Computed values

crystal, space group, system, experiment, method, remark, calculated energy band gap [eV]
orthorhombic TiTaCr2N4, No. 25, at 4.5 GPa, -, SCAN, doubtful, 0.00
cubic Cd6TiO8, No. 225, -, -, HSE06, -, 1.63
C4H5NO4Se, P-1, on the lattice of C4H5NO4S, -, HSE06+D3(BJ), -, 4.63
MgCdS2, Pmc21, -, -, AM05, -, 2.30
orthorhombic ordered Sn0.5Ge0.5O2, No. 65, -, -, sX-LDA, -, 2.82
orthorhombic Ba3NiRu2Ir3As6, No. 22, (100) plane strained biaxially by +2.4%, -, SOGGA, -, 0.00
orthorhombic ordered In0.4Ga0.6As, No. 44, -, "In0.4Ga0.6As (alloy, F-43m): band gap 0.9 eV (polycrystal, direct, n-type, extrapolated to 0 K, optical absorption)", GW (G0W0 from r2SCAN), -, 0.87
monoclinic Mg2PbZnTe4, No. 6, +1% axial strain in the [100] direction, -, TPSSh, -, 1.21
monoclinic Pb4Sn3S2Te5, No. 8, -, -, HSE06, -, 0.43
TaPtNi2Al4, R3m, -, -, r²SCAN, -, 0.00
rhombohedral YGaO3, No. 161, -, -, HSE06, -, 5.62
monoclinic AgCd2GaSe4, No. 8, -, "AgCd2GaSe4 (Pmn21): band gap 1.7 eV (293 K, optical absorption edge)", HSEsol, -, 0.55